B1 neodymium(III) nitride | PBEsol+SOC | density of states within about 0.2 eV of the Fermi level 3.007 states/eV per atom | largest spin moment on one atom 2.755 μB | largest orbital moment on one atom, in size 2.643 μB [observed: ordered moment = 2.69 μB (for Nd, by neutron diffraction, on a powder)]
tetragonal Sc4Co3RuC8 (I-42m) | DFT-PBEsol | density of states within about 0.4 eV of the Fermi level 0.348 states/eV per atom | highest zone-centre vibration of the computed cell 1195 cm⁻¹ | energy of mixing from ScRuC2 and ScCoC2 in the P4/nmm structure 4.883 meV/atom
trigonal TiSnS2Se2 (P3m1), neutral titanium-site vacancy (site 2 of 2), 48-site supercell, all Δμ = 0 relative to the elemental phases | r2SCAN+rVV10 (remark: doubtful: it includes the strain energy of another functional's geometry) | formation energy 6.08 eV
cubic Ti2MoAu (Fm-3m), neutral gold-on-titanium antisite defect, 32 atoms per supercell | DFT-PBEsol | density of states within about 0.4 eV of the Fermi level 0.786 states/eV per atom
Hf4CN (I41md), (110) surface, 10.7 Å film | HSE12s | work function 3.41 eV
monoclinic CaBi2O4 (C2/m), (001) surface, 6.1 Å thick film | r2SCAN+rVV10 | calculated band gap 2.66 eV
orthorhombic RhNi5In3Sn3 (Pmm2), antimony on the tin site (next to 3 In, 4 Ni and 2 Rh), substitution level 1/6 | DFT-r2SCAN | density of states within about 0.4 eV of the Fermi level 0.491 states/eV per atom
tetragonal BaSr2CaSb2O (I4mm), (100) surface, 4.9 Å thick film | DFT (LDA) | ionization potential 2.20 eV
rhombohedral ZnHfO3 (R3c) | AK13 | mean electron effective mass 0.52 electron masses
AuInTe2 (I-42m), (001) surface, 13.8 Å film | DFT-PBEsol | electron affinity 4.20 eV
monoclinic CoPTe (P2_1/c) | DFT-r2SCAN | shortest distance between two atoms 2.238 Å
LiLa2ReO6 (P21/c), (010) surface, 11.3 Å film | DFT-r2SCAN | ionization potential 4.11 eV
Sc2ZrGaN (P4/mmm) | DFT-PBEsol | density of states within about 0.4 eV of the Fermi level 0.494 states/eV per atom
tetragonal Ni4CuAl3 (P4/mmm), (110) surface, 6.1 Å thick film | DFT-PBEsol | calculated band gap 0.00 eV
monoclinic Li3NbO4 (trilithium niobate) (P2/c), zinc on the lithium site (site 2 of 3), substitution level 1/12 | DD-r2SCANH | calculated widest gap near the Fermi level 3.016 eV | calculated gap between filled and empty levels 2.652 eV | net spin moment of the cell 1 μB | largest spin moment on one atom 0.552 μB
tetragonal Ir4Ni (I4/m), (100) surface, 11.9 Å thick film | PET-OMat-S (machine-learned potential) | surface energy 3.11 J/m²
tetragonal TaAu5 (P4/mmm), (110) surface, 6.2 Å thick film | r2SCAN+SOC | work function 4.80 eV
tetragonal Cs2SnBr2Cl4 (I4/mmm), iodine on the bromine site, substitution level 1/8 | r2SCAN+D3(BJ) | calculated gap between filled and empty levels 2.260 eV
Cd7S3SeTe3 (Cm), Sb substituting for Te (site 1 of 3), 1 in 9 | DFT-r2SCAN | lattice constant a 7.562 Å | lattice constant b 4.366 Å | lattice constant c 25.41 Å | mean distance from the doped site to its 4 nearest neighbours 2.747 Å | change in volume per atom -0.213 %
Ta2WMoO11 (R3m) | r2SCAN+rVV10 | formation energy -2.60 eV per atom
cubic Sc2IrCu (Fm-3m), neutral scandium-on-iridium antisite defect, 32 atoms per supercell | DFT-r2SCAN | density of states within about 0.4 eV of the Fermi level 0.573 states/eV per atom
tetragonal ReGaSi (P4/nmm), (110) surface, 11.2 Å thick film | DFT-r2SCAN | mean distance to the nearest neighbour 2.530 Å | distance between the film's outermost nuclei 9.319 Å | shortest distance between two atoms 2.445 Å
La5Ga2 (Ibam) | r2SCAN+SOC (remark: doubtful: it includes the strain energy of another functional's geometry) | formation energy -0.39 eV per atom
corundum-type Mg4Ta2O9 | HSE06+BSE | binding energy of the lowest direct exciton 1.055 eV | energy of the lowest bright exciton 5.115 eV | refractive index at 589 nm with excitons 1.998